[AMSET without the carriers' screening of phonons (r2SCAN's bands fitted to HSE06's, with spin-orbit coupling)] As2TeSe2 in C2/m: Seebeck coefficient calculated with AMSET at 600 K and an electron concentration of 10¹⁹ cm⁻³ = -276 μV K⁻¹, polar optical phonon scattering rate of electrons in the pure crystal at 600 K = 86.9 per ps, polar optical phonon (POP) fraction of intrinsic electron scattering at 600 K = 89 %
[r²SCAN] D0a TiCu3: shear modulus = 58 GPa, tensile modulus = 156 GPa
[r²SCAN] Fe3Co3Ga2B in P-62m: ΔHf = -0.1 eV atom⁻¹
[Boltzmann equation in r2SCAN] lanthanum silver oxysulfide (LaAgOS) in P4/nmm: mean relative phonon linewidth at 300 K (BTE, r2SCAN) = 13.03 %
[strained cells' levels (r2SCAN, without spin-orbit coupling)] Zn2TeS in I-42d, temperature: 600, bands: hse06, carriers: electrons, doping: 19: electron deformation potential = 7.0 eV
[r2SCAN+U] Mn7(PO4)6 in P-1: theoretical band-gap energy = 0.8 eV
[r²SCAN] TbFe6Ge6 in Cmcm: shear modulus = 81 GPa, tensile modulus = 202 GPa
[r²SCAN] YNiSb in F-43m: bulk modulus = 98 GPa
[GGA-PBEsol] tetragonal lead(II) titanate in P4mm: theoretical lowest direct bandgap = 2.38 eV
[HSE06+D3] cadmium(II) selenide (CdSe) in P6_222: atomic volume = 24 Å³ per atom [experiment: CdSe (P63mc): volume = 28.05 Å³/atom (diffraction)]
[r²SCAN] RhSn in P213: ΔHf = -0.5 eV atom⁻¹
[r2SCAN+rVV10] CsHg3Bi in Cmcm: ΔHf = -0.2 eV atom⁻¹
[r2SCAN+rVV10] K3HfS3 in C2/m: shear modulus = 11 GPa, tensile modulus = 28 GPa
[r2SCAN+U] VSO4 in Cmcm: theoretical lowest direct bandgap = 3.25 eV
[Meep, on r2SCAN] Ca11Cu4In9 in Cmmm: ER of the wire-grid polarizer (WGP) at 193 nm = 6.3 dB, WGP transmittance at 193 nm = 21 %
[HSE] CuGeAsSe in Pca21: theoretical band-gap energy = 0.8 eV
[r2SCAN+U] LiV(HAsO4)(AsO4) in Pc: largest atomic magnetic moment = 0.78 Bohr magnetons, Js = 0.08 T, energy by which FM order is favored over the best competing order = 1 meV per magnetic atom
[r2SCAN+rVV10] AgCdF3 in R3c: ΔHf = -1.9 eV atom⁻¹
[r2SCAN+rVV10] LiGe3SbSe5 in R3m: ΔHf = -0.4 eV atom⁻¹
[r²SCAN] La2NiSb in Pnma: ΔHf = -0.9 eV atom⁻¹
[LDA] Sc7PS5 in Cmcm: ΔHf = -1.9 eV atom⁻¹
[r²SCAN] dicalcium diborate (Ca2B2O5) in P2_1/c: ΔHf = -3.1 eV atom⁻¹ [experiment: formation enthalpy = -2734.4 kJ/mol, or -3.1489 eV/atom (298 K)]
[GGA-PBEsol] Li2BaPb3 in P6/mmm: net magnetization = 0.0 μB/atom
[r2SCAN+rVV10] MgAgAs-type ErPdSb: shear modulus = 52 GPa, tensile modulus = 133 GPa [experiment: Young's modulus = 123 GPa (half-Heusler, polycrystal, PEM)]
[r²SCAN] TbCu2Al3 in P6/mmm: ratio of the second-largest to the largest principal plasma energy = 1, total solar absorptance of a smooth, flat surface = 41 %, visible light transmission (VLT) at 10 nm film thickness = 17 %, plasmonic quality factor −ε1/ε2 at 555 nm = 0.01, R(555 nm) = 58 %, difference in %R between polarizations (λ = 555 nm) = 6 points
[r²SCAN] magnesium scandium selenide spinel: atomic volume = 25 Å³ per atom
[Boltzmann equation in r2SCAN] Mg2TeSe in P-4m2: relative coherence contribution to the lattice thermal conductivity at 300 K (BTE, r2SCAN) = 0.26 %, κL,max/κL,min at 300 K (r2SCAN, BTE) = 1.23, smallest eigenvalue of the κL tensor at 300 K (r2SCAN-BTE) = 12.74 W/(m K), mean relative phonon linewidth at 300 K (BTE, r2SCAN) = 0.69 %, average lattice thermal conductivity at 300 K (r2SCAN) = 14.7 W/(m K)
[r²SCAN] Ca2P2Se6 in P2_1/c: bulk modulus = 34 GPa
[G0W0 from r2SCAN] B19 MoRh in Pmma: G0W0 electron lifetime at 2 eV = 8.6 fs, G0W0 electron inelastic scattering length at 2 eV = 3.4 nm, G0W0 electron inelastic scattering length at 5 eV = 1.7 nm, G0W0 hole lifetime at 2 eV = 6.6 fs, G0W0 hole inelastic mean free path at 2 eV = 2.0 nm
[r²SCAN] Zr6ZnTe2 in P-62m: shear modulus = 55 GPa, tensile modulus = 143 GPa
[r²SCAN] Ag2ZnSiTe3S in Cm, (221) face: specific surface energy = 0.3 J m⁻²
[strained cells' stresses (r2SCAN)] ZnBe2Te3 in Cc: longitudinal elastic constant supplied to AMSET = 103 GPa